First-principles data

According to PBEsol, a neutral B vacancy defect (VB) in YB₆ (space group Pm-3m, no. 221) (28-atom supercell) has a mean outward relaxation of the nearest neighbours around the defect of -0.082 Å and a maximum host-atom displacement of 0.108 Å.
According to PBE, the (001) surface of Ta2NbC3 (space group I4/mmm) (13.3 Å film) has a work function Φ of 3.68 eV.
According to PBEsol, the CuCa₂O₃ (010) surface (space group Immm, no. 71) (5.7 Å thick) has an average nearest-neighbor distance ⟨dNN⟩ of 2.042 Å, a separation of the film's two opposite outermost atomic planes of 3.897 Å and a smallest interatomic separation of 1.884 Å.
At the LDA level, the VTa₂CN₂ (010) surface (space group Amm2, no. 38) (13.4 Å thick) shows an average nearest-neighbor distance ⟨dNN⟩ of 1.957 Å, a separation of the film's two opposite outermost atomic planes of 12.10 Å and a smallest interatomic separation of 1.828 Å.
At the PBEsol level, the WCoP (001) surface (space group Pnma, no. 62) (13.4 Å thick) shows a D(E) averaged from about 0.2 eV below to about 0.2 eV above EF of 0.673 states/eV per atom.
According to PBE, the Cu₂CaSrSb₂ (11-20) surface (space group P-3m1, no. 164) (6.8 Å thick) has an average nearest-neighbor distance ⟨dNN⟩ of 2.753 Å, a separation of the film's two opposite outermost atomic planes of 4.873 Å and a smallest interatomic separation of 2.518 Å.
According to PET-MAD-S 1.6 (machine-learned potential), a neutral F interstitial defect (Fᵢ) in CuAu-ordered GaAs₀.₅Sb₀.₅ (vs. pure elements, 32 atoms/cell) has a defect formation energy of -2.01 eV.
At the LDA level, the TaP₂ (100) surface (space group C2/m, no. 12) (7.7 Å thick) shows a work function Φ of 3.88 eV.
At the PBEsol level, the Nb₂Ta₂CN₃ (010) surface (space group C2/m, no. 12) (7.5 Å thick) shows an E_surf of 3.18 J m-2.
At the vdW-DF-cx level, the (100) surface of TiSi (space group Cmmm) (5.5 Å film) shows a D(E) averaged from about 0.2 eV below to about 0.2 eV above EF of 0.893 states/eV per atom.
According to PBEsol, the WTi (100) surface (space group Cmmm, no. 65) (7.8 Å thick) has a D(E) averaged from about 0.2 eV below to about 0.2 eV above EF of 1.249 states/eV per atom.
According to WC, the ordered AlAs₀.₅Sb₀.₅ (11-20) surface (space group R3m, no. 160) (10.5 Å thick) has an ionization potential of 4.89 eV.
According to SCAN, Ti6GaBSb (space group P-6) has a D(E) averaged from about 0.4 eV below to about 0.4 eV above EF of 0.707 states/eV per atom.
According to PBEsol, the Al₂CuCo (100) surface (space group Pmn2₁, no. 31) (6.2 Å thick) has an average nearest-neighbor distance ⟨dNN⟩ of 2.425 Å, a separation of the film's two opposite outermost atomic planes of 4.391 Å and a smallest interatomic separation of 2.325 Å.
According to rSCAN, a neutral Si vacancy (next to 2 Ge, 3 Si and 5 W) in W3Ge2Si4 (space group Fmm2) (27-atom cell) has a D(E) averaged from about 0.4 eV below to about 0.4 eV above EF of 0.327 states/eV per atom.
According to r2SCAN+rVV10, Cd substituting for Au (CdAu) (next to 5 In and 3 Sn) in SnIn₃Au₂ (space group R-3m, no. 166) (25% Cd substitution) has a D(E) averaged from about 0.4 eV below to about 0.4 eV above EF of 0.343 states/eV per atom.
At the WC level, the ordered AlP₀.₅Sb₀.₅ (11-20) surface (space group R3m, no. 160) (4.1 Å thick) shows a conduction band minimum below the vacuum level of 3.57 eV.
According to PBE, the β-LiAsSe₂ (010) surface (5.4 Å thick) (remark: doubtful: it includes the strain energy of another functional's geometry) has an E_surf of 0.12 J m-2.
At the PET-OMat-S (machine-learned potential) level, CoTi₅ (space group R-3m, no. 166) shows a K0 of 120 GPa.
At the PBE level, a (110) film of MgAu (about 9 Å thick) shows a work function Φ of 4.07 eV.
According to HSE06, a neutral Ti vacancy (site 2 of 3) in TiSiO4 (space group P2) (36-atom cell) has a computed widest gap in the density of states around EF of 1.367 eV, a computed HOMO-LUMO energy gap ΔEHL of 0.783 eV, a cell spin magnetic moment of 2 μB and a highest spin magnetic moment among all atomic sites of 0.408 μB.
At the r²SCAN level, a neutral Zn vacancy defect (VZn) in spinel Ga₂ZnO₄ (space group Fd-3m, no. 227) (28-atom supercell) shows a cell spin magnetic moment of 2 μB and a highest spin magnetic moment among all atomic sites of 0.423 μB.
At the PBE level, the SnO₂ (0001) surface (space group P3₂21, no. 154) (8.3 Å thick) shows an ionization potential of 7.34 eV. Measurements on SnO2 (rutile, P42/mnm) find an ionisation energy of 8.5 eV.
At the RPBE level, ScBi2AlO6 (space group R3) shows a computed widest gap in the density of states around EF of 2.994 eV and a computed HOMO-LUMO energy gap ΔEHL of 2.994 eV.
According to PBEsol, Sn₄ZnMgCd₂O₁₂ (space group R3, no. 146) (remark: doubtful: it includes the strain energy of another functional's geometry) has a ΔEf of -1.68 eV per atom.
According to SevenNet-0 (machine-learned potential), Nb4NiSn (space group P4/mcc) has a ΔEf of -0.04 eV per atom.
At the r2SCAN+D3(BJ)-ATM level, Hg₂Cd₃S₃Se₂ (space group R3m, no. 160) (remark: doubtful: it includes the strain energy of another functional's geometry) shows a ΔEf of -0.58 eV per atom.
At the PBEsol level, the HfSiC₂ (11-20) surface (space group R3m, no. 160) (8.3 Å thick) shows a conduction band minimum below the vacuum level of 3.06 eV.
At the PET-OMAD-S (machine-learned potential) level, a neutral C interstitial in rock-salt InN (space group Fm-3m) (32-atom cell, N-rich) shows a defect formation energy of 3.72 eV.
At the MACE-MPA-0+D3(BJ) (machine-learned potential) level, ordered Sc₀.₅In₀.₅N (space group R-3m, no. 166) (remark: without LO-TO splitting) shows a highest-frequency Γ mode without LO–TO splitting of 571 1/cm.
According to r²SCAN, PtRu (space group C2/m, no. 12) has a D(E) averaged from about 0.4 eV below to about 0.4 eV above EF of 1.260 states/eV per atom.
At the LDA level, the ZnBeO₂ (11-20) surface (space group P3m1, no. 156) (4.5 Å thick) shows a conduction band minimum below the vacuum level of 3.56 eV.